DFT results

PBEsol predicts that FePtPd2Ni4 intermetallic (P4mm) has an average volume per atom of 12.3 A^3/atom. PBEsol gives Co3Al5 intermetallic (Pm) (biaxially strained by +1% in the (001) plane) an average volume per atom of 12.7 A^3/atom. LDA gives zinc-blende GaSb (F-43m) an average volume per atom of 27.8 A^3/atom. SevenNet-0 (machine-learned potential) predicts that Pd3Ni5 intermetallic (Pm) (biaxially strained by -1.2% in the (001) plane) has an average volume per atom of 12.8 A^3/atom. PET-MAD-S 1.6 (machine-learned potential) gives ScInN2 (C2/m) (+0.8% biaxial strain in the (001) plane) an average volume per atom of 12.1 A^3/atom. PBE+U gives VOF (P21) an average volume per atom of 11.6 A^3/atom. PET-MAD-S 1.6 (machine-learned potential) predicts that Zr3C2 (P63/mmc) has an average volume per atom of 16.0 A^3/atom. PBE gives Sn3Ge7C2 (Cm) an average volume per atom of 22.1 A^3/atom. PBE gives niobium tungsten oxide (Nb3WO8) (C2/m) (+1.5% uniaxial deformation along [010]) an average volume per atom of 11.9 A^3/atom. vdW-DF-C09 gives rhombohedral As an average volume per atom of 21.8 A^3/atom. Experiment gives it a volume of 21.53 Å³/atom (diffraction). PBE gives BaLaAlO4 (I4mm) an average volume per atom of 13.9 A^3/atom. Tersoff (force field) gives GeSi3 (R3m) (biaxially strained by -3% in the (0001) plane) an average volume per atom of 19.7 A^3/atom. MACE-MPA-0 (machine-learned potential) gives nickel mercury germanide (NiHgGe4) (P4/mmm) (P = 6 GPa) an average volume per atom of 18.5 A^3/atom. PBEsol gives rubidium indium sulfide (RbInS2) (I-42d) (P = 3 GPa) an average volume per atom of 26.4 A^3/atom. As measured, RbInS2 (C2/c) at ambient pressure has a volume of 29.33 Å³/atom (diffraction). PET-OMat-S (machine-learned potential) predicts that GaAl6As5Sb2 (R3m) (biaxially strained by -1.6% in the (0001) plane) has an average volume per atom of 24.8 A^3/atom. PBEsol gives In4Al2P3Sb3 (Cm) (-1.5% biaxial strain in the (001) plane) an average volume per atom of 27.3 A^3/atom.